Experimentally, BiInO3 (Pna21) has a = 5.955, b = 5.602, c = 8.386 Å (diffraction, on the paper's own axes). BiInO3 in Pna21 was studied in r2SCAN meta-GGA, where its length of lattice vector a equals 5.965 Å, its lattice constant b equals 5.625 Å, its unit cell dimension c equals 8.434 Å, its ρ equals 8.727 g cm⁻³ and its mean nearest-neighbour distance equals 2.157 Å. Within r2SCAN meta-GGA, Zr4O in Pm-3m is found to have a length of lattice vector a of 4.550 Å, a ρ of 6.716 g cm⁻³ and a mean nearest-neighbour distance of 2.463 Å.